Computed values

GFN1-xTB (tight binding) run on gallium monophosphide, at 1 GPa finished: mean atomic volume = 22.2 Å3/atom; vs experiment: GaP (F-43m) at ambient pressure: volume = 20.24 Å³/atom (diffraction)